Computed values

Crystal	Space group	System	Functional	Remark	Result	experiment
tetragonal CaNi2Ag	I41/amd	-	DFT-PBE	-	magnetic moment per atom 0.00 μB per atom	-
orthorhombic hafnium germanate	Cmmm	-	DFT-PBEsol	-	calculated minimum direct band gap 1.584 eV	-
monoclinic TaMo2ReS8	P2/m	-	r2SCAN+D3(BJ)	-	lattice parameter a 5.596 Å; cell length b 3.235 Å; unit-cell parameter c 12.13 Å; crystallographic density D_x 6.237 g/cm³; average nearest-neighbor distance 2.417 Å; conventional unit cell angle β 98.67 deg	-
ScTaO4	P-4m2	on the lattice of VTaO4	MS2	-	calculated E_gap 2.68 eV	-
K2NiF4-type dicalcium germanate	I4/mmm	at 15 GPa	rigid-ion Morse (force field)	-	atomic volume 10.9 Å³ per atom	Ca2GeO4 (Pnma) at ambient pressure: volume = 14.46 Å³/atom (295 K, diffraction)
GeSiO4	C2221	+3% biaxial strain in the (001) plane	MACE-MPA-0 (machine-learned potential)	-	E(ε) − E(0) 5.124 meV/atom; average in-plane normal stress (+ tensile, − compressive) 1.734 GPa	-
trigonal MgMnO2	P3m1	-	DFT-r2SCAN	not the ground state	heat of formation -2.39 eV/atom	-
Ge3Si3N8	Pm	-0.8% biaxial strain in the (001) plane	DFT-r2SCAN	-	atomic volume 11.2 Å³ per atom	-
tetragonal ordered ZnSe0.4Te0.6	I-4m2	-	LAK	-	heat of formation -0.71 eV/atom	-
hexagonal NiFe	P-6m2	-2.4% axial strain in the [1-100] direction	DFT-PBE	-	atomic volume 11.2 Å³ per atom	unstrained NiFe (P4/mmm): volume = 11.49 Å³/atom (diffraction)
BaAl2TiO6	P4/mmm	-	DFT (LDA)	-	m_e* 0.90 m0	-
cubic MgAl2	Fd-3m	-	DFT-r2SCAN	-	density of states within about 0.2 eV of the Fermi energy 0.331 states/eV per atom	-
rhombohedral Lu2ScAlO6	R-3	+0.75% shear, axes [1-100] and [0001]	DFT-PBEsol	-	average nearest-neighbor distance 1.979 Å; shortest O nearest-neighbour distance 1.904 Å; distance from O to its farthest first-shell neighbor 2.396 Å	-
FeSi-type osmium monosilicide	P213	-	PET-OMat-S+D3(BJ) (machine-learned potential)	-	atomic volume 13.3 Å³ per atom	volume = 13.22 Å³/atom (diffraction)
orthorhombic TiNiGe2	Pmn21	-2.25% uniaxial deformation along [100], cell otherwise fixed	DFT-PBEsol	-	average nearest-neighbor distance 2.422 Å; shortest Ti nearest-neighbour distance 2.549 Å; distance from Ti to its farthest first-shell neighbor 2.623 Å	-
rhombohedral BiSbSeTe2	R3m	-	HSE06@PBE	doubtful: the gap is so narrow that the bands may be crossed or inverted	calculated minimum direct band gap 0.029 eV	-
monoclinic CdMn2ZnS4	Pm	-	MACE-MPA-0 (machine-learned potential)	not the ground state; without LO-TO splitting	highest Γ-point phonon frequency 297 1/cm	-
orthorhombic KLaZr2O6	Amm2	-	SevenNet-0+D3(BJ) (machine-learned potential)	without LO-TO splitting	highest Γ-point phonon frequency 753 1/cm	-
orthorhombic ordered Sr0.75Ca0.25Se	Cmmm	-	DFT-PBEsol	-	calculated minimum direct band gap 2.107 eV	-
LaLuO3	P3m1	+0.8% biaxial strain in the (0001) plane	MACE-MPA-0 (machine-learned potential)	-	min. optical phonon freq. at Γ (imag. as negative) 81.11 1/cm	-
cubic ordered CdTe0.75Se0.25	P-43m	(111) biaxial strain, ε = +1.5%	PBE+D3(BJ)	without LO-TO splitting	highest Γ-point phonon frequency 164 1/cm	-
orthorhombic ordered NaCl0.6Br0.4	Immm	fixed Ag5Cl3Br2 cell	PBE+rVV10L+U	-	hole effective mass (harmonic mean over directions) 1.166 m0	-
trigonal ordered W0.5Mo0.5Al5	P312	-	PET-MAD-S 1.6 (machine-learned potential)	-	incompressibility 127 GPa	-
tetragonal ordered Nb0.5Ta0.5C	P4/mmm	-	DFT-r2SCAN	-	crystallographic density D_x 11.04 g/cm³; average nearest-neighbor distance 2.237 Å; lattice parameter a 3.164 Å; unit-cell parameter c 4.476 Å; average nearest-neighbor distance at the 6-coordinate Nb site 2.237 Å	-